Calculations on cinnabar-type mercury telluride with r2SCAN yield a polycrystalline shear modulus in the Voigt-Reuss-Hill approximation of 9.83 GPa, an aggregate Young's modulus Y (VRH) of 23.86 GPa, a c11 of 25.26 GPa, a c12 of 3.13 GPa and a c13 of 9.22 GPa. In the lab, HgTe (F-43m) shows a shear modulus of 14.7 GPa and a Young's modulus of 39.4 GPa (290 K, Hill average from single-crystal stiffnesses).
With PET-OMAD-S (machine-learned potential), we obtain for Mg4HgSTe4 [R3m] a polycrystalline shear modulus in the Voigt-Reuss-Hill approximation of 11.92 GPa, an aggregate Young's modulus Y (VRH) of 32.45 GPa, a c11 of 57.60 GPa, a c12 of 31.53 GPa, a c13 of 26.02 GPa and a c33 of 67.22 GPa.
Calculations on SrSnF₆ [R3̄] with SG4 yield a polycrystalline shear modulus in the Voigt-Reuss-Hill approximation of 11.86 GPa, an aggregate Young's modulus Y (VRH) of 21.03 GPa, a c11 of 21.25 GPa, a c12 of -12.04 GPa and a c13 of 4.94 GPa.
With PET-OMat-S (machine-learned potential), we obtain for BaZnAl₃ [I4mm] a polycrystalline shear modulus in the Voigt-Reuss-Hill approximation of 34.75 GPa, an aggregate Young's modulus Y (VRH) of 83.75 GPa, a c11 of 85.76 GPa, a c12 of 17.17 GPa, a c13 of 34.20 GPa and a c33 of 85.05 GPa.